Q: What does rev-vdW-DF2 give for MgBeNH (R-3m)?
A: The bulk modulus is 57 GPa.

Q: What does optB88-vdW give for TiSnGe2Se6 (R3)?
A: The calculated band gap is 0.61 eV.

Task: estimate the Boltzmann transport at a constant relaxation time (r2SCAN's bands fitted to HSE06's, with spin-orbit coupling) result for ThZr6Ni7In3PbBi3 (R3) (temperature: 900, bands: hse06, doping: 19).
Answer: Seebeck coefficient with 10¹⁹ holes per cm³ at 900 K from the bands alone -76 μV/K, conductivity mass with 10¹⁹ holes per cm³ at 900 K 1.58 mₑ, complexity factor with 10¹⁹ holes per cm³ at 900 K 1.5, peak power factor with holes at 900 K for 10 fs 31.1 μW/(cm K²), peak power factor with holes at 900 K for 10 fs along the best axis 32.6 μW/(cm K²) and ratio of the best axis's peak power factor with holes at 900 K to the worst axis's at that doping 1.1

Task: estimate the r2SCAN's bands fitted to HSE06's (with spin-orbit coupling) result for Ag2ZnGeTe4 (I-4) (temperature: 900, bands: hse06, carriers: holes, doping: 19).
Answer: band gap of the bands used, in HSE06 with spin-orbit coupling 0.68 eV

Q: What does r2SCAN meta-GGA give for the actinium phosphide AcP (Fm-3m)?
A: The energy of formation is -1.75 eV per atom.

Task: estimate the HSE06, with r2SCAN's spin-orbit correction result for MgTlAlGeAs4 (I-4) (wavelength: 630, thickness: 600, diameter: 10, bias: 0.5, gap: HSE06, bands: semilocal).
Answer: calculated band gap in the photodiode 1.03 eV

Q: What does Boltzmann equation in r2SCAN+U give for layered LiCrO2 (R-3m) (temperature: 300) (remark: without scattering by spins)?
A: The mean lattice thermal conductivity in r2SCAN+U at 300 K is 15.2 W/(m K), the lattice thermal conductivity in its worst direction at 300 K by the Boltzmann equation in r2SCAN+U is 5.29 W/(m K) and the ratio of the best direction's lattice thermal conductivity to the worst's at 300 K by the Boltzmann equation in r2SCAN+U is 3.80.

Q: What does r2SCAN+U+rVV10, without spin-orbit coupling, at 300 K give for the nickel oxide NiO2 (Pnma)?
A: The density-of-states mass of the electrons is 2.39 mₑ and the density-of-states mass of the holes is 6.85 mₑ.

Task: estimate the a photodiode's simulation (drift-diffusion, with HSE06's gap and AMSET on r2SCAN's bands) result for the barium strontium oxide Ba3SrO4 (I4/mmm) (wavelength: 248, thickness: 2000, diameter: 80, bias: 5, gap: HSE06, bands: semilocal).
Answer: photodiode bandwidth 1.29 GHz, quantum efficiency at 248 nm 100 %, bandwidth-efficiency product 1.29 GHz and saturation current density 618.3 A/cm²

Task: estimate the Boltzmann equation in PET-MAD, on a structure that the potential relaxed and DFT didn't, with Ca's mass set to 173 result for the barium calcium magnesium fluoride BaCaMg3F10 (P2_1/c) (temperature: 300, mass of: Ca, mass: 173.0).
Answer: mean width of the phonons, as a share of their frequency, at 300 K by the Boltzmann equation in a learned potential, with one element's mass changed 9.50 %

Task: estimate the r2SCAN meta-GGA result for Be2SiO4 (P-42m).
Answer: shear modulus 116 GPa and Young's modulus 285 GPa
When Be2SiO4 (R-3) is measured, the shear modulus is 98.9 GPa (isotropic average of measured elastic constants).

Task: estimate the r2SCAN+rVV10 result for La8Mg2P3S6 (P2/m).
Answer: bulk modulus 83 GPa

Q: What does r2SCAN+rVV10, averaged at 300 K give for tetragonal AgI (P4/nmm)?
A: The mean hole mass is 0.74 mₑ.

Task: estimate the r2SCAN+U result for Ag2CoIO6 (R3).
Answer: volume 12.5 Å³ per atom

Task: estimate the r2SCAN meta-GGA result for the Re-Mn-Be compound Re2Mn3Be (Cmcm).
Answer: largest atomic moment 2.45 μB, magnetisation 0.00 T, size of the spin polarisation at Fermi level 0.00 % and lead of parallel spins over the best other order -78 meV per magnetic atom

Q: What does r2SCAN+D4 give for Bi2CdSe2S2(0001) (R-3m)?
A: The surface energy is 0.12 J/m².

Q: What does r2SCAN+rVV10 give for the platinum sulfide Pt3S4 (Fmmm)?
A: The net moment is 0.00 μB per atom.

Task: estimate the r2SCAN+rVV10 result for HfSn2SeS3 (Pnma).
Answer: calculated least direct gap 0.89 eV

Task: estimate the HSE06 hybrid DFT result for the tungsten molybdenum oxide WMo2O6 (P-31m).
Answer: volume 10.8 Å³ per atom

Q: What does G0W0@PBEsol give for the sodium indium fluoride Na3In5F12 (Im-3) (start: PBEsol)?
A: The quasiparticle weight Z at the Fermi level by G0W0 from PBEsol is 0.59, the narrowing of the bands at the Fermi level by G0W0 from PBEsol is -5 % and the occupied bandwidth by G0W0 from PBEsol is 1.65 eV.

Task: estimate the r2SCAN+rVV10 result for the Cu-Cd compound CuCd (Pm-3m).
Answer: plasma frequency along a 9.50 eV, plasma frequency along b 9.50 eV, plasma frequency along c 9.50 eV and highest plasma frequency of any direction 9.50 eV

Q: What does r2SCAN+rVV10 give for the thallium strontium titanium sulfide Tl2SrTiS4 (P2_12_12)?
A: The energy of formation is -1.34 eV per atom.

Q: What does r2SCAN+rVV10 give for the (120) surface plane of titanium ruthenium osmium phosphide Ti6Ru5OsP6 (Amm2)?
A: The work function is 4.30 eV.

Q: What does r2SCAN+U give for Nb2VO4 (Pnnm)?
A: The volume is 11.5 Å³ per atom.